First-principles data

- tetragonal Zn3SeTe2 (I-4m2), neutral Se-on-Zn antisite defect (next to 4 Te), 30-atom host supercell: PBEsol calculated maximum gap around the Fermi energy 1.117 eV, calculated energy of the lowest unoccupied state relative to the highest occupied state 1.117 eV
- NaLiNb2O6 (R3), neutral O vacancy (4-fold site), 40-atom cell: PBEsol calculated maximum gap around the Fermi energy 2.797 eV, calculated energy of the lowest unoccupied state relative to the highest occupied state 0.123 eV
- thorite (ThSiO4), neutral O vacancy, 36-atom host supercell: HSE06 calculated maximum gap around the Fermi energy 4.041 eV, calculated energy of the lowest unoccupied state relative to the highest occupied state 4.041 eV
- MgAl2H8, sheet: r2SCAN calculated maximum gap around the Fermi energy 5.379 eV, calculated energy of the lowest unoccupied state relative to the highest occupied state 5.379 eV
- ZrSn2S6 (P-3m1), Hf substituting for Zr, 1 in 4: PBE+D3(BJ) calculated maximum gap around the Fermi energy 0.890 eV, calculated energy of the lowest unoccupied state relative to the highest occupied state 0.890 eV
- chalcopyrite MgSiN2, neutral native N interstitial, 32-atom host supercell: PBEsol (remark: doubtful) calculated maximum gap around the Fermi energy 1.279 eV [expt.: undoped MgSiN2 (Pna21): band gap = 5.6 eV (X-ray emission and absorption)]
- hexagonal ordered W0.25Mo0.75Se2 (P-6m2): HSE06@PBE calculated maximum gap around the Fermi energy 1.183 eV, calculated energy of the lowest unoccupied state relative to the highest occupied state 1.183 eV
- tetragonal BSbO4 (I-4), neutral B vacancy, 24-atom host supercell: LDA calculated maximum gap around the Fermi energy 1.111 eV, calculated energy of the lowest unoccupied state relative to the highest occupied state 0.046 eV
- Pb2ZrTiO6 (P4mm): PBEsol calculated maximum gap around the Fermi energy 2.365 eV, calculated energy of the lowest unoccupied state relative to the highest occupied state 2.365 eV
- trigonal Ga2AlP3 (P3m1), Zn substitutional on Ga (site 3 of 4), 1 in every 12 substituted: PBEsol calculated maximum gap around the Fermi energy 1.190 eV, calculated energy of the lowest unoccupied state relative to the highest occupied state 0.000 eV
- Ge3N4 (I-43d): PBE+D3 calculated maximum gap around the Fermi energy 1.926 eV, calculated energy of the lowest unoccupied state relative to the highest occupied state 1.926 eV
- trigonal ordered WS1.25Se0.75 (P3m1): PBE calculated maximum gap around the Fermi energy 0.447 eV, calculated energy of the lowest unoccupied state relative to the highest occupied state 0.447 eV
- monoclinic CdSn5S6 (Pm), neutral Sn vacancy (site 4 of 5), 24-atom host supercell: rVV10 calculated maximum gap around the Fermi energy 0.248 eV, calculated energy of the lowest unoccupied state relative to the highest occupied state 0.000 eV
- monoclinic Mg2SnSiN4 (C2): HSE06@PBE calculated maximum gap around the Fermi energy 3.451 eV, calculated energy of the lowest unoccupied state relative to the highest occupied state 3.451 eV
- α-NaFeO2-type KBiS2, neutral Ar in an interstitial position, 28-atom host supercell: r2SCANh calculated maximum gap around the Fermi energy 2.403 eV, calculated energy of the lowest unoccupied state relative to the highest occupied state 2.403 eV [expt.: undoped KBiS2 (R-3m): band gap = 1.55 eV (powder, diffuse reflectance)]
- molybdenite (MoS2) (P6_3/mmc): HSE06@PBE calculated maximum gap around the Fermi energy 1.298 eV, calculated energy of the lowest unoccupied state relative to the highest occupied state 1.298 eV
- triclinic YScO3 (P-1), neutral Y vacancy, 30-atom host supercell: HSE03 calculated maximum gap around the Fermi energy 3.201 eV, calculated energy of the lowest unoccupied state relative to the highest occupied state 1.327 eV, net spin magnetic moment per cell 1 μB, highest spin magnetic moment among all atomic sites 0.446 μB [expt.: YScO3 (amorphous): band gap = 6.0 eV (film)]
- In2GaN3 (P3m1), neutral In vacancy (site 1 of 4), 36-atom cell: HSE06 calculated maximum gap around the Fermi energy 0.764 eV, calculated energy of the lowest unoccupied state relative to the highest occupied state 0.764 eV, net spin magnetic moment per cell 2.999 μB, highest spin magnetic moment among all atomic sites 0.531 μB
- trigonal CdZn2S3 (P3m1): rSCAN calculated maximum gap around the Fermi energy 1.926 eV, calculated energy of the lowest unoccupied state relative to the highest occupied state 1.926 eV
- trigonal ordered Mg0.5Zn0.5O (P3m1), neutral Zn vacancy (site 1 of 2), 32-atom host supercell: PBE calculated maximum gap around the Fermi energy 1.730 eV, calculated energy of the lowest unoccupied state relative to the highest occupied state 0.000 eV [expt.: Mg0.5Zn0.5O (alloy): band gap = 4.5 eV (film, metastable solid solution)]
- rutile-type SiO2, neutral H in an interstitial position, 24-atom host supercell: r2SCAN calculated maximum gap around the Fermi energy 6.326 eV, calculated energy of the lowest unoccupied state relative to the highest occupied state 0.000 eV [expt.: undoped SiO2 (P42/mnm): optical gap = 8.75 eV (single crystal, 290 K, optical absorption threshold)]
- rhombohedral SnSi6C7 (R3m): GFN1-xTB (tight binding) calculated maximum gap around the Fermi energy 1.770 eV, calculated energy of the lowest unoccupied state relative to the highest occupied state 1.770 eV
- tetragonal Cu2CdSiSe4 (I-4), Mn substitutional on Cu (site 2 of 2), x_Mn = 25%: PBE0 (remark: doubtful: the moment doesn't fit the electron count, so bands are partly filled on this k-mesh) calculated maximum gap around the Fermi energy 1.321 eV, calculated energy of the lowest unoccupied state relative to the highest occupied state 0.000 eV, net spin magnetic moment per cell 4.25 μB, highest spin magnetic moment among all atomic sites 4.292 μB
- trigonal MgZn3S2Se2 (P3m1), In substitutional on Zn (next to 4 Se), 1 in every 12 substituted: LDA (remark: doubtful: the moment doesn't fit the electron count, so bands are partly filled on this k-mesh) calculated maximum gap around the Fermi energy 1.112 eV, calculated energy of the lowest unoccupied state relative to the highest occupied state 0.000 eV
- YSc2Al3N6 (C2): HSE06 calculated maximum gap around the Fermi energy 2.029 eV, calculated energy of the lowest unoccupied state relative to the highest occupied state 2.029 eV
- rhombohedral KLuF4 (R-3m): HSE06@PBE calculated maximum gap around the Fermi energy 9.562 eV, calculated energy of the lowest unoccupied state relative to the highest occupied state 9.562 eV
- monoclinic ordered Ga1.5Al0.5S3 (Cm), neutral Ga vacancy (site 3 of 3), 30-atom host supercell: PBEsol+D3(BJ) calculated maximum gap around the Fermi energy 0.745 eV, calculated energy of the lowest unoccupied state relative to the highest occupied state 0.018 eV
- zincblende InP (F-43m): HSE06@PBE calculated maximum gap around the Fermi energy 1.067 eV, calculated energy of the lowest unoccupied state relative to the highest occupied state 1.067 eV [expt.: band gap = 1.35 eV (sphalerite, at Γ)]
- tetragonal AlPO4 (I-4): HSE06@PBE calculated maximum gap around the Fermi energy 7.559 eV, calculated energy of the lowest unoccupied state relative to the highest occupied state 7.559 eV [expt.: AlPO4 (phase not stated): optical gap = 8.1 eV]
- novgorodovaite (CaCH2O3Cl), Te substitutional on Cl, 1 in every 4 substituted: HSE06@PBE (remark: doubtful) calculated maximum gap around the Fermi energy 1.686 eV
- orthorhombic InGa2Al2As5 (Imm2), neutral Ga vacancy (site 2 of 2), 30-atom host supercell: LDA (remark: doubtful: the moment doesn't fit the electron count, so bands are partly filled on this k-mesh) calculated maximum gap around the Fermi energy 0.668 eV, calculated energy of the lowest unoccupied state relative to the highest occupied state 0.000 eV
- monoclinic LaLuSi2O7 (C2): HSE06 calculated maximum gap around the Fermi energy 6.505 eV, calculated energy of the lowest unoccupied state relative to the highest occupied state 6.505 eV